Computed values

crystal & symmetry & case & method & remark & result & measured \\
\hline
Al$_{2}$PAs & R3m & Pb$_\text{Al}$ (next to 1 As and 3 P), biaxial ε$_{∥}$ = -1.2% in (0001) ({111} in cubic indices), 1/14 substitution & DFT-PBEsol & - & unit-cell edge length a 3.894 Å; lattice constant c 19.76 Å; mean dopant–neighbour distance over the 4 closest atoms 2.688 Å; change in cell volume per atom 1.622 % & - \\
LaSc3N4 & Cmmm & neutral La vacancy, 32-atom cell & DFT-PBE & - & theoretical max. energy gap near E$_{F}$ 0.552 eV; theoretical E$_{LUMO}$ − E$_{HOMO}$ 0.000 eV & - \\
B$_{4}$N$_{3}$P & R$\bar{3}$m & 2D slab, thickness 1 layer & PBE+D3(BJ) & - & theoretical band-gap energy 3.10 eV & - \\
TlIn & R$\bar{3}$m & (10$\bar{1}$0) facet, t$_{film}$ = 6.0 Å & PET-MAD-S 1.6 (machine-learned potential) & - & surface energy per unit area 0.33 J/m² & - \\
BiClF$_{2}$ & P4/mmm & - & DFT-PBEsol & - & mean atomic volume 27.3 Å3/atom & - \\
In5P2As2Sb & I-4m2 & - & DFT-PBEsol & - & ΔH$_{f}$ -0.15 eV atom⁻¹ & - \\
Si$_{3}$Ge$_{5}$ & P$\bar{4}$3m & - & DFT-PBE & - & Voigt–Reuss–Hill shear modulus 52.95 GPa; polycrystalline Young's modulus (Hill) 127.2 GPa; C11 124.2 GPa; C12 44.47 GPa; C44 64.06 GPa; Poisson's ratio (Voigt–Reuss–Hill average) 0.202 & - \\
KH & Fm-3m & (001) surface, 5.6 Å film & DFT-PBEsol & - & E$_{vac}$ − E$_{VBM}$ 3.80 eV & - \\
MoSeS & P$\bar{3}$m1 & - & GFN1-xTB (tight binding) & doubtful: it relaxed to a cell whose proportions differ from the given one's by over 8% & theoretical max. energy gap near E$_{F}$ 0.480 eV; theoretical E$_{LUMO}$ − E$_{HOMO}$ 0.480 eV & MoSeS (Janus 1H monolayer, P3m1): optical gap 1.75 eV (monolayer, 77 K, photoluminescence) \\
Mg$_{3}$Sb$_{2}$ & C2/m & ε$_{biaxial}$ = -2%, strain plane (10$\bar{1}$0) & DFT-PBEsol & - & unit-cell edge length a 8.042 Å; unit-cell edge length b 4.464 Å; lattice constant c 7.041 Å & - \\
hcp Hf & P6$_{3}$/mmc & neutral N$_\text{i}$, 36 atoms per supercell & DFT-PBEsol & - & average DOS within approximately ±0.4 eV of the Fermi level 0.824 states/eV per atom & - \\
MoSeTe & P$\bar{3}$m1 & 2D slab, layer count 3 & rev-vdW-DF2 & doubtful & CBM depth below vacuum 3.90 eV & - \\
tetragonal scheelite BiVO$_{4}$ & - & - & DFT-PBEsol & - & ΔH$_{f}$ -2.05 eV atom⁻¹ & - \\
FePd & R$\bar{3}$m & (11$\bar{2}$0) facet, t$_{film}$ = 4.0 Å & SevenNet-l3i5 (machine-learned potential) & - & surface energy per unit area 1.76 J/m² & - \\
HfZr$_{2}$TiO$_{8}$ & Cmm2 & - & DFT-HSE06 & - & theoretical max. energy gap near E$_{F}$ 4.119 eV; theoretical E$_{LUMO}$ − E$_{HOMO}$ 4.119 eV & - \\
Hf4TiN5 & I4/mmm & - & RPBE & - & average DOS within approximately ±0.2 eV of the Fermi level 0.348 states/eV per atom & - \\
FePtSi$_{4}$ & R$\bar{3}$m & (11$\bar{2}$0) facet, t$_{film}$ = 5.7 Å & DFT-PBEsol & doubtful & work function 4.90 eV & - \\
cotunnite-type CaH2 & Pnma & (100) surface, 5.9 Å film & r2SCAN+D4 & - & CBM depth below vacuum 2.07 eV & - \\
RbYOS & Pmm2 & Se$_\text{S}$, site fraction 1/8 & MACE-MPA-0 (machine-learned potential) & - & ΔE$_{sub}$ 0.30 eV & - \\
CsLaNF & R3m & - & RPBE & - & B$_{0}$ 45 GPa & - \\
SnSi$_{2}$N$_{4}$ & Pm & - & DFT-PBEsol & - & B$_{0}$ 145 GPa & - \\
rhombohedral Al$_{4}$C$_{3}$ & - & neutral V$_\text{Al}$ (site 2 of 2), 28-site supercell, μ_C at the C-rich limit & PET-OMat-S (machine-learned potential) & - & formation energy E$_{f}$ 3.97 eV & - \\
LaYNb$_{2}$O$_{8}$ & C2 & Hf$_\text{Nb}$ (site 2 of 2), site fraction 1/4 & DFT (LDA) & doubtful: the moment doesn't fit the electron count, so bands are partly filled on this k-mesh & total magnetization of the cell 0.838 Bohr magnetons; largest on-site spin moment 0.098 Bohr magnetons & - \\
GaAs & - & slab model of the (10$\bar{1}$0) surface, roughly 10 Å in thickness, outermost As sites occupied by P & DFT (LDA) & - & theoretical smallest valence-to-conduction band gap at the same k-point 1.000 eV & - \\